BaCaO2 [P4/nmm]
functional: PET-OMat-S (machine-learned potential)
average volume per atom: 19.3 Å³/atom

Al2 Cu1 Ni1 Rh1 [P3m1, trigonal], at a pressure of 3 GPa
functional: PBEsol
average volume per atom: 13.5 Å³/atom

ordered PbZn0.5Hg0.5Te2 [P2/m, monoclinic], at a pressure of 6 GPa
functional: r2SCAN
average volume per atom: 27.3 Å³/atom

Lu1 N1 O1 V1 [P4/mmm, tetragonal], +4.5% (001) biaxial strain
functional: r2SCAN
average volume per atom: 12.7 Å³/atom

Ba2 O5 Y2 [P2_1/c, monoclinic]
functional: PBEsol
remark: doubtful: the cell's symmetry or starting geometry may have kept it from a lower structure
average volume per atom: 24.2 Å³/atom

PtZr3S6Se2 [R-3m]
functional: PBEsol
average volume per atom: 22.2 Å³/atom

B20 RuGe
functional: r2SCAN+rVV10
average volume per atom: 14.3 Å³/atom

Ca1 Cu1 O2 [Pmmn, orthorhombic]
functional: HSE06
average volume per atom: 11.7 Å³/atom

Al2 Cu1 [P-3m1, trigonal]
functional: PET-MAD-S 1.6 (machine-learned potential)
average volume per atom: 14.4 Å³/atom
experimental value: Al2 Cu1 (I4/mcm): volume 14.96 Å³/atom (diffraction)

SiO2 [P6322], -1.6% uniaxial strain along [0001]
functional: r2SCAN
average volume per atom: 15.7 Å³/atom
experimental value: unstrained SiO2 (P3221): volume 12.56 Å³/atom (diffraction)

zinc metasilicate [R32, rhombohedral], -0.5% (0001) biaxial strain
functional: PBEsol
average volume per atom: 8.8 Å³/atom
experimental value: unstrained ZnSiO3 (C2/c): volume 11.05 Å³/atom (diffraction)

Mo2 Ti1 [P6_3/mmc, hexagonal]
functional: PBEsol
average volume per atom: 16.4 Å³/atom

α-gallium sesquioxide [R-3c, rhombohedral]
functional: PBEsol
average volume per atom: 9.7 Å³/atom
experimental value: Ga2O3 (C2/m): volume 10.44 Å³/atom (273 K, diffraction)

C4 Ta1 V2 W1 [C2/m, monoclinic]
functional: BEEF-vdW
average volume per atom: 10.0 Å³/atom

beryllium diphosphide [P2_1/c, monoclinic], +0.5% (010) biaxial strain
functional: HSE06
average volume per atom: 16.2 Å³/atom

Ir2 Ni1 W3 [P4/mmm, tetragonal]
functional: PET-OMat-S (machine-learned potential)
average volume per atom: 14.6 Å³/atom